Simulation summary

With r2SCAN, we obtain for Mg₅PtAu₄ (P4/mmm, no. 123) a modulus of rigidity of 28.2 GPa, a Young modulus of 77.3 GPa, a Poisson coefficient of 0.37, a density of 10.7 g/cm^3, a K of 98.9 GPa and a universal anisotropic index of 7.1.

With r2SCAN, we obtain for ZrP2O7 (Pa-3) a modulus of rigidity of 51.1 GPa, a Young modulus of 136 GPa, a Poisson coefficient of 0.33, a density of 2.90 g/cm^3, a K of 137 GPa and a universal anisotropic index of 0.55. Measurements on it find a shear modulus of 35 GPa (ceramic, about 96% dense, pressureless sintered), a Young's modulus of 87 GPa (ceramic, about 96% dense, pressureless sintered), a density of 3.135 g/cm³ (cubic) and a bulk modulus of 39 GPa.

With r2SCAN, we obtain for LaFeSn₂ (P1̄, no. 2) a modulus of rigidity of 28.9 GPa, a Young modulus of 75.9 GPa, a Poisson coefficient of 0.31, a density of 7.17 g/cm^3, a K of 66.8 GPa and a universal anisotropic index of 0.80.

Calculations on CaLaCuSeS₂ (Cmcm, no. 63) with r2SCAN yield a modulus of rigidity of 21.2 GPa, a Young modulus of 55.4 GPa, a Poisson coefficient of 0.31, a density of 4.46 g/cm^3, a K of 47.2 GPa and a universal anisotropic index of 2.9.

With r2SCAN, we obtain for Sr2YPd4Sb3 (P-4m2) a modulus of rigidity of 20.1 GPa, a Young modulus of 55.6 GPa, a Poisson coefficient of 0.38, a density of 7.32 g/cm^3, a K of 77.4 GPa and a universal anisotropic index of 1.1.

Calculations on NiAl (P2₁3, no. 198) with r2SCAN yield a modulus of rigidity of 91.3 GPa, a Young modulus of 232 GPa, a Poisson coefficient of 0.27, a density of 5.93 g/cm^3, a K of 170 GPa and a universal anisotropic index of 0.08. Experiment gives NiAl (B2, Pm-3m) a density of 5.9 g/cm³. Experiment gives NiAl (CsCl type (B2), Pm-3m) a Poisson's ratio of 0.31. Experiment gives NiAl (Pm-3m) a shear modulus of 76 GPa, a Young's modulus of 188 GPa (polycrystal, 298 K) and a bulk modulus of 158 GPa.

Calculations on Mg₃PtBi (P2₁/m, no. 11) with r2SCAN yield a modulus of rigidity of 17.1 GPa, a Young modulus of 46.0 GPa, a Poisson coefficient of 0.34, a density of 6.99 g/cm^3, a K of 47.4 GPa and a universal anisotropic index of 1.5.

Calculations on CrP₃O₉ (P6̄c2, no. 188) with r2SCAN+U yield a modulus of rigidity of 22.2 GPa, a Young modulus of 59.4 GPa, a Poisson coefficient of 0.34, a density of 2.72 g/cm^3, a K of 60.2 GPa and a universal anisotropic index of 9.9.

With r2SCAN, we obtain for NbN (I4₁md, no. 109) a modulus of rigidity of 245 GPa, a Young modulus of 589 GPa, a Poisson coefficient of 0.20, a density of 8.17 g/cm^3, a K of 331 GPa and a universal anisotropic index of 0.06. Measurements on NbN (fcc, Fm-3m) find a density of 8.4 g/cm³ (298 K). Measurements on NbN (hexagonal epsilon, P63/mmc) find a bulk modulus of 373 GPa (ceramic, 300 K, ultrasonic measurements). Measurements on NbN (hexagonal epsilon-NbN, P63/mmc) find a shear modulus of 200.5 GPa (ceramic, 300 K, ultrasonic interferometry) and a Poisson's ratio of 0.272 (ceramic, 300 K, ultrasonic interferometry). Measurements on NbN (hexagonal) find a Young's modulus of 480 GPa.

With r2SCAN, we obtain for Y₃HfZr₂N₆ (C2/m, no. 12) a modulus of rigidity of 158 GPa, a Young modulus of 382 GPa, a Poisson coefficient of 0.21, a density of 7.54 g/cm^3, a K of 218 GPa and a universal anisotropic index of 0.04.

Calculations on Sr₂Sb₂O₅ (Pnma, no. 62) with r2SCAN yield a modulus of rigidity of 27.6 GPa, a Young modulus of 69.7 GPa, a Poisson coefficient of 0.26, a density of 5.02 g/cm^3, a K of 44.4 GPa and a universal anisotropic index of 0.86.

Calculations on Ag₂SeO₃ (P2₁/c, no. 14) with r2SCAN yield a modulus of rigidity of 8.4 GPa, a Young modulus of 23.8 GPa, a Poisson coefficient of 0.41, a density of 6.53 g/cm^3, a K of 44.7 GPa and a universal anisotropic index of 0.95. Experimentally, it has a density of 5.93 g/cm³ (298 K).

Calculations on orthorhombic perovskite FeTiO₃ with r2SCAN+U yield a modulus of rigidity of 96.4 GPa, a Young modulus of 252 GPa, a Poisson coefficient of 0.31, a density of 4.97 g/cm^3, a K of 216 GPa and a universal anisotropic index of 0.32. Measurements on FeTiO3 (ilmenite, R-3) find a density of 4.7 g/cm³ and a bulk modulus of 177 GPa (single crystal, isothermal, K' assumed 4, diamond anvil cell XRD).

With r2SCAN, we obtain for SrCu₆P₂ (P4/mmm, no. 123) a modulus of rigidity of 34.6 GPa, a Young modulus of 91.1 GPa, a Poisson coefficient of 0.32, a density of 6.48 g/cm^3, a K of 83.2 GPa and a universal anisotropic index of 2.5.

Calculations on spiroffite (Mn₂Te₃O₈) with r2SCAN+U yield a modulus of rigidity of 24.6 GPa, a Young modulus of 62.0 GPa, a Poisson coefficient of 0.26, a density of 4.99 g/cm^3, a K of 43.5 GPa and a universal anisotropic index of 0.53.

With r2SCAN, we obtain for MnPd₆Zn₅ (Cmmm, no. 65) a modulus of rigidity of 59.8 GPa, a Young modulus of 159 GPa, a Poisson coefficient of 0.33, a density of 10 g/cm^3, a K of 156 GPa and a universal anisotropic index of 1.2.